| Compound | Symmetry | Case | Functional | Result | measured |
|---|---|---|---|---|---|
| ZrFe2Si2 | No. 139 | - | DFT-r2SCAN | volume 14.2 Å³ per atom | - |
| BaNi4O8 | R-3m | - | r²SCAN+U | net moment 0.00 μB per atom | - |
| MgSnI4 | No. 10 | - | DFT-r2SCAN | shear modulus 6 GPa; Young's modulus 15 GPa | - |
| MgGaS2Cl | No. 150 | - | r²SCAN+rVV10 | volume 21.8 Å³ per atom | - |
| ZrPdSi | No. 62 | - | DFT-r2SCAN | calculated band gap 0.00 eV | - |
| Zn2Ti3O8 | No. 186 | - | DFT-HSE06 | calculated least direct gap 4.20 eV; density 4.71 g/cm³; energy above competing phases 48 meV/atom | ZnTi1.5O4 (alloy, spinel, Fd-3m): density = 4.52 g/cm³ (X-ray density) |
| Ce3Pd2O8 | No. 139 | - | DFT-r2SCAN | calculated band gap 0.87 eV | - |
| Ni12Pd4B | Im-3m | (111) surface | DFT-r2SCAN | adsorption energy of whole H2O in r2SCAN -0.62 eV | - |
| Sn2SeS | No. 26 | - | DFT-HSE06 | calculated least direct gap 1.20 eV; calculated band gap with spin-orbit coupling 0.84 eV | - |
| BeGeN2 | No. 33 | - | r²SCANh | calculated least direct gap 5.01 eV; density 4.99 g/cm³; energy above competing phases -158 meV/atom | BeGeN2 (Pmc21): band gap = 4.9 eV (powder, diffuse reflectance) |
| Ba3PbSe4 | No. 221 | (210) face | r²SCAN+rVV10 | surface energy 0.55 J/m² | - |
| Sc3Zr6GaGe7Te | No. 59 | - | r²SCAN+rVV10 | density 6.59 g/cm³; energy above competing phases 38 meV/atom; cohesive energy 5.52 eV/atom; states at Fermi level 0.45 per eV per atom | - |
| SrMg2Pt2 | No. 139 | - | DFT-r2SCAN | shear modulus 31 GPa; Young's modulus 82 GPa | - |
| GeO2 | No. 87 | - | DFT-r2SCAN | energy of formation -1.78 eV per atom | GeO2 (phase not stated): formation enthalpy = -535 kJ/mol |
| SiI2 | No. 176 | - | DD-r²SCANH with spin-orbit coupling | calculated band gap 2.95 eV | - |
| Co2GaO6 | No. 136 | - | DFT-r2SCAN | energy of formation -1.20 eV per atom | - |